DFT results

CaRh2Sn7 [I4/mmm] by MACE-MPA-0 (machine-learned potential) → V/N 24.0 A^3/atom
SnPt3Te8 [P-3m1] by PBEsol → V/N 25.4 A^3/atom
Ge5S3Te2 [Immm] by r²SCAN+rVV10 → V/N 22.2 A^3/atom
La2IrRu2Ni [C2/m] by MACE-MPA-0 (machine-learned potential) → V/N 18.5 A^3/atom
C6H10Cl4N4Pd [#2], pressure: 1.5 GPa by rVV10 → V/N 11.4 A^3/atom
Ru3CoAl4 [#139], +1.5% isotropic strain within the (110) plane by MACE-MPA-0 (machine-learned potential) → V/N 13.4 A^3/atom
Pt2AgCu3Al2 [#160] by EAM (force field) → V/N 13.8 A^3/atom
Pd5AuBi4 [#71] by MACE-MPA-0 (machine-learned potential) → V/N 21.7 A^3/atom
Rh3Al4 [#166] by PBEsol → V/N 14.5 A^3/atom
MnAlGe [Pmmn], spins parallel by r²SCAN (remark: doubtful) → V/N 14.9 A^3/atom; vs experimental value: MnAlGe (P4/nmm): volume 15.15 Å³/atom (diffraction)
Cu2SnTe3 [#36], -1% isotropic strain within the (001) plane by r²SCAN → V/N 28.3 A^3/atom
CsRb2CoO4 [I-4m2] by vdW-DF2 → V/N 21.9 A^3/atom